First-principles data

Cu2MnSnS4 [I-42m, #121], on the lattice of Cu2MnSnSe4
functional: RPBE
maximum local spin moment: 4.169 μB
experiment: unstrained Cu2MnSnS4 (I-42m): ordered moment 4.28 μB (single crystal, for Mn, 2 K, single-crystal neutron diffraction)

CdCl2-type CoCl2
functional: rev-vdW-DF2
maximum local spin moment: 2.481 μB
experiment: ordered moment 3.1 μB (rhombohedral, for Co, neutron diffraction)

Li3Fe2NiO6 [C2/m, #12]
functional: PBE+U
maximum local spin moment: 4.230 μB

Cr2SbTe [P-6m2, #187], -1.2% biaxial strain in the (0001) plane
functional: HSE06 hybrid DFT
maximum local spin moment: 3.750 μB

SrEu2Cd8Sn3 [Pnnm, #58]
functional: PBE+U
maximum local spin moment: 6.750 μB

In3FeO6 [Pc, #7]
functional: PBE+U
maximum local spin moment: 4.290 μB

HgMnGaF6 [P321]
functional: PBE+U
maximum local spin moment: 4.690 μB

Mg2Cr2MnO8 [Pmn2_1, #31]
functional: r2SCAN meta-GGA
maximum local spin moment: 2.960 μB